crystal; space group; system; theory; remark; computed smallest direct gap [eV]; experimental value
trigonal Sn₂TiS₂Se₄; P3m1; +2% uniaxial deformation along [11-20]; HSEsol; doubtful: the step to a band edge, which was taken from another method's bands, may not hold here; 0.779; -
orthorhombic CdMgCa₂N₂I₂; Cmm2; -; HSE06@PBE; -; 1.699; -
cubic PbCsBr₃; Pm-3m; ε = +2% along [110], all other strain components zero; HSE06@PBE; -; 2.031; -
orthorhombic Ta₂O₅; Cmmm; ε = +1.5% along [010], all other strain components zero; PBE0@PBE; -; 5.256; unstrained Ta2O5 (Amm2): band gap 4.0 eV (powder, diffuse reflectance)